compound & symmetry & system & method & remark & ionization energy [eV] & measured \\
\hline
SbAsP$_{2}$ & P1, #1 & nanosheet, 1-layer-thick film & PBE+D3 & doubtful & 3.92 & - \\
Mo$_{2}$S$_{3}$Se & C2/m, #12 & nanosheet, 1-layer-thick film & PBE0@PBE & doubtful & 6.05 & - \\
BiSbTe3 & R3m & sheet, 1 layer & r2SCAN+rVV10 & doubtful & 5.34 & - \\
alpha-SnSe & - & nanosheet, N = 2 layers & r2SCAN+rVV10 & - & 4.55 & SnSe (orthorhombic (GeS-type, Pnma)): ionisation energy = 4.92 eV ((100) face, XPS secondary cut-off) \\
RbKLa2Te4 & C2/m & (010) surface, 7.1 Å film & DFT-PBE & - & 4.09 & - \\
herzenbergite (SnS) & - & (110) surface plane, 3.8 Å slab & DFT-PBE & - & 5.25 & SnS (Pnma): ionisation energy = 4.71 eV (single crystal, 300 K, XPS) \\
low cristobalite (SiO$_{2}$) & - & (100) surface plane, 10.0 Å slab & SCAN & - & 7.81 & SiO2 (amorphous): ionisation energy = 9.4 eV \\
K$_{2}$AgTaS$_{4}$ & Fddd, #70 & (010) surface plane, 10.1 Å slab & LAK & - & 5.31 & - \\
RuS$_{2}$ & Pnnm, #58 & (001) surface plane, 14.4 Å slab & DFT-r2SCAN & - & 5.01 & - \\
zinc blende SnGe & - & (110) surface plane, d$_{slab}$ = 8.8 Å, hydrogen termination & DFT-PBE & - & 4.55 & - \\
LiO$_{4}$I & I4$_{1}$/a, #88 & nanosheet, N = 2 layers & PBEsol+D3(BJ) & - & 8.32 & - \\
Sb$_{2}$SeTe$_{2}$ & Pm, #6 & nanosheet, 1-layer-thick film & PBE+D3(BJ) & doubtful & 5.08 & - \\